Simulation summary

rock-salt ZrN (Fm-3m)
functional: r2SCAN+D3(BJ)
theoretical band gap: 0.00 eV
measured: band gap 0 eV (a metal, no gap)